According to PBEsol, Cd2Hg2MgZn5Se10 (space group Pm) has a V/N of 25 Å³ per atom.
According to HISS, the (101̄0) Ga₆Cu₃La₂ surface (space group P6̄2m) (6.6 Å film) (remark: doubtful: it includes the strain energy of another functional's geometry) has a surface energy per unit area of 1.2 J m-2.
According to HSE06+D3(BJ), the neutral H interstitial in PtTaTe₅ (space group Cmcm) (42-atom cell) has a near-Fermi-level density of states (DOS, window half-width ≈ 0.4 eV) of 0.202 states/eV per atom.
At the HSE06 level, Hf substituting for La (site 4 of 4) in La4Au3Ag (space group Pm) (1 in 16) shows a substitution energy of 1.5 eV.
According to HSE06, the (100) surface of PdAu2In (space group I-4m2) (6.2 Å film) (remark: doubtful) has a near-Fermi-level density of states (DOS, window half-width ≈ 0.2 eV) of 0.342 states/eV per atom.
According to SevenNet-l3i5 (machine-learned potential), the (11-20) surface of ZrNbAlC (space group P-6m2) (4.8 Å film) has a surface energy per unit area of 2.1 J m-2.
At the r2SCAN level, a neutral Ti-site vacancy in CoFeTi₂Sb₂ (space group I4̄2d) (24-atom cell) (remark: doubtful) shows an average outward breathing displacement of the defect's nearest neighbours of -0.048 Å and a max. displacement of host atoms of 0.148 Å.
According to HSE06, the (001) scheelite-type ReRbO₄ surface (16.2 Å film) has an electron affinity χ of 2.7 eV.
At the r2SCAN level, a Mg dopant on a Ti site (8-fold site) in NiTi₅Sb₃ (space group P6₃/mcm) (1 in 20) shows a near-Fermi-level density of states (DOS, window half-width ≈ 0.4 eV) of 0.697 states/eV per atom.
According to r2SCAN, Tl₂ScRbI₆ (space group R3) has an a of 8.580 Å and a cell length c of 21.99 Å.
At the PBEsol level, neutral Nb on the W site in WNb₅C₃ (space group P3m1) (36-atom cell, from the pure elements) shows an E_f of -0.7 eV.
At the HSE06 level, In₂Pt₂Sr (space group P2₁/m) shows a near-Fermi-level density of states (DOS, window half-width ≈ 0.4 eV) of 0.394 states/eV per atom.
According to PBEsol, Ru₂SrGe₂ (space group I4/mmm) (remark: doubtful: it relaxed to a cell whose proportions differ from the given one's by over 8%) has a near-Fermi-level density of states (DOS, window half-width ≈ 0.4 eV) of 0.528 states/eV per atom.
At the HSE06 level, a Ta dopant on an Y site in Al₂Pd₄YCa (space group P6̄m2) (1 in 4) shows a substitution energy of 2.6 eV.
At the HSE06 level, a Ge dopant on a P site (next to 4 Al) in ordered In₁.₅Al₁.₅N₂P (space group P1) (1 in 4) shows a theoretical occupied-unoccupied gap of 0.000 eV.
According to LDA, neutral Rb on the La site in BiLaRb₂Se₄ (space group P2/m) (32-atom cell) (remark: doubtful) has a total spin moment per cell of 0.471 μB and a largest on-site spin moment of 0.018 μB.
According to PBEsol, the (101) Bi₂SnGa₂ surface (space group I4/mmm) (3.7 Å film) has a surface energy per unit area of 0.6 J m-2.
At the PBEsol level, AlGaInAs₃ (space group P3m1) shows an elastic tensor component C44 of 30.16 GPa, a polycrystalline Poisson's ratio ν (Hill average) of 0.277, a calculated Vickers hardness (empirical relation) of 5.199 GPa, an isotropic aggregate VP of 4.768 km s⁻¹, a polycrystalline shear wave velocity of 2.650 km s⁻¹ and a Debye temperature (elastic) of 302.0 K.
According to LDA, neutral Se on the Sn site in SnYSe₂O (space group P4/nmm) (30-atom cell) (remark: doubtful) has a near-Fermi-level density of states (DOS, window half-width ≈ 0.4 eV) of 0.230 states/eV per atom.
According to rev-vdW-DF2, the (010) Ag₂GeS₃ surface (space group Cc) (12.1 Å film) (remark: doubtful: it includes the strain energy of another functional's geometry) has a surface energy per unit area of 0.5 J m-2.
In the lab, GeCu2O4 (I41/amd) shows an ordered moment of 0.89 μB (for Cu, 2 K, neutron powder diffraction). At the r2SCAN+rVV10 level, tetragonal spinel GeCu₂O₄ (remark: not the ground state) shows a largest on-site spin moment of 0.698 μB.
According to r2SCAN, Al₅Ga₃N₇P (space group P3m1) has an a of 3.205 Å and a cell length c of 21.12 Å.
At the PBEsol level, Zr4AuN3 (space group P63/mmc) shows a near-Fermi-level density of states (DOS, window half-width ≈ 0.4 eV) of 0.423 states/eV per atom.
At the HSE12 level, the (001) PbLa surface (space group I4₁/amd) (5.5 Å film) shows a near-Fermi-level density of states (DOS, window half-width ≈ 0.2 eV) of 0.736 states/eV per atom.
According to PBEsol, a S dopant on a C site in LuB₂C (space group Pbam) (1 in 8) has a near-Fermi-level density of states (DOS, window half-width ≈ 0.4 eV) of 0.191 states/eV per atom.
At the r2SCAN level, a Sn dopant on a Sb site (next to 3 Al and 1 In) in ordered In₀.₂Ga₀.₂Al₀.₆Sb (space group Cm) (20% Sn) shows an a of 23.13 Å, a cell parameter along the b axis of 4.360 Å, a cell length c of 6.297 Å, an average nearest-neighbor distance at the 4-coordinate dopant site of 2.717 Å and a change in cell volume per atom of 0.243 %.
According to HSE06, a K dopant on a La site in LTO CuLa₂O₄ (1 in 8) has a near-Fermi-level density of states (DOS, window half-width ≈ 0.4 eV) of 0.086 states/eV per atom.
According to PBEsol, a Ni dopant on a Co site (4-fold site) in Co₂P (space group P6̄2m) (1 in 18) has a near-Fermi-level density of states (DOS, window half-width ≈ 0.4 eV) of 0.958 states/eV per atom, a degree of spin polarisation around EF of -46.77 %, a total spin moment per cell of 8.216 μB and a largest on-site spin moment of 0.917 μB.
According to vdW-DF-cx, Mg4In2AsPN8 (space group Pm) has a theoretical energy band gap of 1.5 eV.
At the HISS level, the (100) GaInNSb surface (space group Pmn2₁) (11.5 Å film) shows a theoretical energy band gap of 1.0 eV.
According to TM, a Bi dopant on a Ti site in Ta₂TiMgO₈ (space group C2) (1 in 4) has a total spin moment per cell of 1 μB and a largest on-site spin moment of 0.174 μB.
At the r2SCAN level, neutral Mg on the Pd site in Pd₂LaMg₁₀ (space group P1̄) (26-atom cell) shows an average outward breathing displacement of the defect's nearest neighbours of 0.104 Å and a max. displacement of host atoms of 0.192 Å.